Ba5Nb4O15 (space group P-3m1)
functional: HSE06
lattice constant a: 5.792 Å
lattice constant c: 11.816 Å
observed: a = 5.795, c = 11.788 Å (293 K, powder X-ray diffraction)

hexagonal phosphorus pentoxide (space group R3c)
functional: r²SCAN
lattice constant a: 10.610 Å
lattice constant c: 13.567 Å
observed: a = 10.29, c = 13.35 Å